DFT results

Ga2AlP3 (P3m1), -1% biaxial strain in the (0001) plane by GFN1-xTB (tight binding) → V/N 21.8 Å³/atom
W5VN6 (P-6m2) by BEEF-vdW → V/N 10.1 Å³/atom
Y2C electride (R-3m) by PET-MAD-S 1.6 (machine-learned potential) → V/N 23.6 Å³/atom; vs experiment: volume 22.71 Å³/atom (diffraction)
InGaAl2SbAs3 (Cm) by mBEEF → V/N 25.7 Å³/atom
ScHf3Zr (Cm) by PET-OMAD-S (machine-learned potential) → V/N 21.8 Å³/atom
Ti3RuRh2 (P4/mmm) by SevenNet-l3i5 (machine-learned potential) → V/N 15.0 Å³/atom
NOClF4 (I4cm), at 4.5 GPa by vdW-DF2 → V/N 12.9 Å³/atom
RuPt2RhAl2 (P-4m2) by HSE06 hybrid DFT → V/N 16.6 Å³/atom
RaPbSe2 (R-3m) by PET-MAD-S 1.6 (machine-learned potential) → V/N 34.8 Å³/atom
Zr2Cu2Si2AsP (P4mm) by AM05 → V/N 15.2 Å³/atom
SrAl2H2 (P-3m1) by DFT (PBEsol) → V/N 16.0 Å³/atom; vs experiment: volume 16.75 Å³/atom (diffraction)
NiAs-type ScTe (P63/mmc), +2% biaxial strain in the (11-20) plane by HSE06 hybrid DFT → V/N 25.9 Å³/atom
MgScAu2Si2 (P-6m2) by DFT (PBEsol) → V/N 17.2 Å³/atom
Ti2Sn (P63/mmc), +1.5% biaxial strain in the (0001) plane by r2SCAN meta-GGA → V/N 18.6 Å³/atom; vs experiment: unstrained Ti2Sn (P63/mmc): volume 17.81 Å³/atom (diffraction)
FeSn (Cmmm) by HSE06 hybrid DFT → V/N 19.3 Å³/atom; vs experiment: FeSn (P6/mmm): volume 18.15 Å³/atom (diffraction)
Ti3PtSe8 (P-3m1) by HSE06+D3(BJ) → V/N 20.4 Å³/atom
In3AlSb2As2 (R3m), +2.4% biaxial strain in the (0001) plane by r2SCAN meta-GGA → V/N 31.3 Å³/atom
Mg3ZnO4 (P3m1) by DFT (PBEsol) → V/N 11.9 Å³/atom
Nb6Cu3Ag (Amm2) by r2SCAN+D3(BJ)-ATM → V/N 16.0 Å³/atom
Au2Ga2Te3Se (C2), -1.2% biaxial strain in the (001) plane by r2SCAN meta-GGA → V/N 28.3 Å³/atom
YScAg4 (Cmmm) by SCAN → V/N 19.6 Å³/atom
YInSe3 (R3c) by BEEF-vdW → V/N 28.6 Å³/atom
Cu3TaSe3Te (R3m) by PET-OMAD-S+D3(BJ) (machine-learned potential) → V/N 21.1 Å³/atom
LuNi2B2C (I4/mmm), +0.5% uniaxial strain along [001] by PET-MAD-S 1.6 (machine-learned potential) → V/N 10.4 Å³/atom